compound, symmetry, system, theory, remark, result, observed
RbGeO6I, P312, "neutral He interstitial, 27-atom cell", HSE06 hybrid DFT, -, calculated maximum gap around the Fermi energy 4.830 eV; calculated gap between the highest occupied and lowest unoccupied levels 4.830 eV, -
KAuBr6, "P-1, #2", "V_Br^{×} (3-fold site), 32-atom simulation cell", HSE06 hybrid DFT, -, calculated maximum gap around the Fermi energy 1.624 eV; calculated gap between the highest occupied and lowest unoccupied levels 1.624 eV; total magnetic moment per cell 1 μ_B; highest spin magnetic moment among all atomic sites 0.336 μ_B, -
Cd5ZnS4Se2, P3m1, "neutral Zn-on-Se antisite (site 1 of 2), 36-atom cell", DD-RSH-CAM, -, calculated maximum gap around the Fermi energy 1.380 eV; calculated gap between the highest occupied and lowest unoccupied levels 1.380 eV, -
CrTe2I, "C2/m, #12", "V_Cr^{×}, 24-atom simulation cell", r²SCANh, doubtful, calculated maximum gap around the Fermi energy 0.267 eV; calculated gap between the highest occupied and lowest unoccupied levels 0.267 eV; total magnetic moment per cell 12 μ_B; highest spin magnetic moment among all atomic sites 3.388 μ_B, -
MgSn2ZnO4, Pm, "neutral Mg-on-Sn antisite (site 1 of 2), 32-atom cell", HSE06+D3(BJ), -, calculated maximum gap around the Fermi energy 2.574 eV; calculated gap between the highest occupied and lowest unoccupied levels 2.574 eV, -
In3BN4, P63mc, -, r²SCAN-L, -, calculated maximum gap around the Fermi energy 0.217 eV; calculated gap between the highest occupied and lowest unoccupied levels 0.217 eV, -
caesium octahydrotriborate, "Cmcm, #63", -, PBE0, -, calculated maximum gap around the Fermi energy 7.929 eV; calculated gap between the highest occupied and lowest unoccupied levels 7.929 eV, -
geikielite (magnesium metatitanate), "R-3, #148", -, HSE06 hybrid DFT, -, calculated maximum gap around the Fermi energy 5.344 eV; calculated gap between the highest occupied and lowest unoccupied levels 5.344 eV, band gap 3.7 eV (geikielite)
β-copper(II) orthovanadate, -, -, PBE0-1/3, not the ground state; doubtful, calculated maximum gap around the Fermi energy 4.538 eV, "Cu3V2O8 (P-1): band gap 2.18 eV (powder, diffuse reflectance)"
NiRhF6, "R-3, #148", "Cu_Ni, 1 in every 4 substituted", r2SCAN meta-GGA, -, calculated maximum gap around the Fermi energy 1.631 eV; calculated gap between the highest occupied and lowest unoccupied levels 0.000 eV, -
ordered Mg0.5Zn0.5O, "Pmm2, #25", -, DD-RSH-CAM, -, calculated maximum gap around the Fermi energy 5.333 eV; calculated gap between the highest occupied and lowest unoccupied levels 5.333 eV, "Mg0.5Zn0.5O (alloy): band gap 4.5 eV (film, metastable solid solution)"
tin(II) chloride, "C2/m, #12", "V_Cl^{×} (site 2 of 3), 27-atom simulation cell", HSE06 hybrid DFT, -, calculated maximum gap around the Fermi energy 1.272 eV; calculated gap between the highest occupied and lowest unoccupied levels 1.056 eV; total magnetic moment per cell 1 μ_B; highest spin magnetic moment among all atomic sites 0.261 μ_B, "undoped SnCl2 (Pnma): band gap 3.9 eV (300 K, diffuse reflectance)"
zinc orthotitanate, "Imma, #74", "V_Zn^{×} (4-fold site), 28-atom simulation cell", r2SCAN meta-GGA, -, calculated maximum gap around the Fermi energy 2.013 eV; calculated gap between the highest occupied and lowest unoccupied levels 0.000 eV, "undoped Zn2TiO4 (cubic inverse spinel, Fd-3m): optical gap 3.56 eV (direct Tauc plot, phase assigned within multiphase powder, diffuse reflectance Tauc plot)"
La4Zr3O12, R-3, -, HSE06 hybrid DFT, -, calculated maximum gap around the Fermi energy 5.549 eV; calculated gap between the highest occupied and lowest unoccupied levels 5.549 eV, -
AgCl, R3m, "S substituting for Cl (site 2 of 4), 1 in 16", HSE06 hybrid DFT, -, calculated maximum gap around the Fermi energy 1.818 eV; calculated gap between the highest occupied and lowest unoccupied levels 0.000 eV; highest spin magnetic moment among all atomic sites 0.304 μ_B, "undoped AgCl (rock-salt, Fm-3m): band gap 3.2 eV (300 K, indirect)"
LiSeAsS, "Pm, #6", "Se_S^{×}, 48-atom simulation cell", HSEsol, -, calculated maximum gap around the Fermi energy 0.516 eV; calculated gap between the highest occupied and lowest unoccupied levels 0.516 eV, -
LiNbO3-type zinc metagermanate, -, "P_O, 1 in every 24 substituted", DD-r²SCANH, -, calculated maximum gap around the Fermi energy 3.012 eV; calculated gap between the highest occupied and lowest unoccupied levels 3.012 eV; total magnetic moment per cell 1 μ_B; highest spin magnetic moment among all atomic sites 0.415 μ_B, -
Ge5Si11, Cm, "Pb substituting for Si (site 11 of 11), 1 in 22", DFT-LDA, -, calculated maximum gap around the Fermi energy 0.305 eV; calculated gap between the highest occupied and lowest unoccupied levels 0.305 eV, -
iron tetrachloride, "Cmmm, #65", "V_Cl^{×} (1-fold site), 40-atom simulation cell", HISS, -, calculated maximum gap around the Fermi energy 1.006 eV; calculated gap between the highest occupied and lowest unoccupied levels 1.006 eV; total magnetic moment per cell 3 μ_B; highest spin magnetic moment among all atomic sites 4.093 μ_B, -
lithium niobite (LiNbO2), -, -, r2SCAN meta-GGA, -, calculated maximum gap around the Fermi energy 2.245 eV; calculated gap between the highest occupied and lowest unoccupied levels 1.836 eV, -
Ca4N2ClI, "R-3m, #166", "Cu_i^{×}, 32-atom simulation cell", HSE06 hybrid DFT, -, calculated maximum gap around the Fermi energy 2.939 eV; calculated gap between the highest occupied and lowest unoccupied levels 0.000 eV, -
LiNbO3-type zinc metatitanate, -, "Mn_Ti, 1 in every 8 substituted", r2SCAN meta-GGA, -, calculated maximum gap around the Fermi energy 2.247 eV; calculated gap between the highest occupied and lowest unoccupied levels 2.247 eV, undoped ZnTiO3 (R-3): band gap 3.06 eV
stannite CZGS, -, -, DD-r²SCANH, -, calculated maximum gap around the Fermi energy 1.628 eV; calculated gap between the highest occupied and lowest unoccupied levels 1.628 eV, "band gap 2.25 eV (stannite, 300 K, direct)"
germanium(IV) sulfide, "Pc, #7", "Pb_Ge (site 1 of 6), 1 in every 12 substituted", HSE06 hybrid DFT, -, calculated maximum gap around the Fermi energy 2.445 eV; calculated gap between the highest occupied and lowest unoccupied levels 2.445 eV, undoped GeS2 (phase not stated): band gap 3.4 eV